Simulation summary

[PBE] YPbPS [P4/mmm]: enthalpy of formation = -1.05 eV/atom
[WC] TaRhCo2 [P4/mmm] (remark: doubtful: it includes the strain energy of another functional's geometry): enthalpy of formation = -0.37 eV/atom
[PBEsol] La3Mg [Pm-3m]: enthalpy of formation = -0.03 eV/atom
[PET-OMat-S (machine-learned potential)] WAl [Cmmm]: enthalpy of formation = 0.02 eV/atom
[PBE+D3(BJ)] Al4TeSe2S [P3m1]: enthalpy of formation = -0.59 eV/atom
[PBE+rVV10L] CdSiSeTe2 [R3m] (remark: doubtful: it includes the strain energy of another functional's geometry): enthalpy of formation = -0.07 eV/atom
[PBE] Pb2ZnS2Se [P3m1]: enthalpy of formation = -0.50 eV/atom
[PW91] tetragonal BaTiO3 [P4mm]: enthalpy of formation = -3.21 eV/atom; vs measured: formation enthalpy = -1660 kJ/mol (298 K, Barin's thermochemical tables)
[PBE+D3(BJ)] ReWS3Se [P3m1]: enthalpy of formation = -0.61 eV/atom
[WC] SnSi2Ge3 [I-4m2] (remark: doubtful: it includes the strain energy of another functional's geometry): enthalpy of formation = 0.07 eV/atom
[PBE] TiNiAl2 [I4/mmm]: enthalpy of formation = -0.32 eV/atom
[MACE-MPA-0 (machine-learned potential)] 211 MAX phase Nb2AlC: enthalpy of formation = -0.57 eV/atom
[MACE-MPA-0 (machine-learned potential)] NbWCSi [P4/mmm]: enthalpy of formation = 0.38 eV/atom
[MACE-MPA-0 (machine-learned potential)] Cu3Ag3Sn2 [R3m]: enthalpy of formation = 0.10 eV/atom
[PET-MAD-S 1.6 (machine-learned potential)] AuAlBr4 [R-3m] (remark: doubtful: it includes the strain energy of another functional's geometry): enthalpy of formation = -0.50 eV/atom
[MACE-MPA-0 (machine-learned potential)] SnMoSe4 [P-3m1] (remark: doubtful: it includes the strain energy of another functional's geometry): enthalpy of formation = -0.28 eV/atom
[r2SCAN+D3(BJ)] titanium orthosilicate [Cmmm]: enthalpy of formation = -3.08 eV/atom
[PBEsol] antifluorite potassium hexachlororhenate: enthalpy of formation = -1.31 eV/atom; vs measured: formation enthalpy = -1333 kJ/mol
[PBEsol] Pb2STe [C2/m]: enthalpy of formation = -0.43 eV/atom
[PBEsol] Al2PBi [P3m1]: enthalpy of formation = -0.11 eV/atom
[r2SCAN+rVV10] Pd5CoGe3 [Amm2] (remark: doubtful: it includes the strain energy of another functional's geometry): enthalpy of formation = -0.42 eV/atom
[PBEsol] MnFe2Pd4Ni5 [P4mm]: enthalpy of formation = -0.06 eV/atom
[r²SCAN] WC-type niobium nitride [P-6m2]: enthalpy of formation = -1.33 eV/atom; vs measured: NbN (ε, hexagonal, P63/mmc): formation enthalpy = -234 kJ/mol
[PBE] Li2HfMoO6 [R3] (remark: doubtful: it includes the strain energy of another functional's geometry): enthalpy of formation = -2.44 eV/atom
[PET-MAD-S 1.6 (machine-learned potential)] Hg4PTe2Br [Pmm2]: enthalpy of formation = -0.20 eV/atom
[PBEsol] In2Al2SbAs3 [R3m]: enthalpy of formation = -0.21 eV/atom
[PET-MAD-S 1.6 (machine-learned potential)] Li2SrTa2S7 [I4/mmm]: enthalpy of formation = -1.35 eV/atom
[PBEsol] PbTiO2Se [Pmm2]: enthalpy of formation = -1.72 eV/atom
[MACE-MPA-0 (machine-learned potential)] ScRuPd [Imma]: enthalpy of formation = -0.45 eV/atom
[LDA] GeSi2C2 [R3m] (remark: doubtful: it includes the strain energy of another functional's geometry): enthalpy of formation = 0.62 eV/atom
[LAK] beta-tungsten monoboride (remark: doubtful: it includes the strain energy of another functional's geometry): enthalpy of formation = -0.28 eV/atom; vs measured: WB (tetragonal, I41/amd): formation enthalpy = -66.1 kJ/mol (298 K)
[r²SCAN] Zr5CN4 [C2/m]: enthalpy of formation = -1.84 eV/atom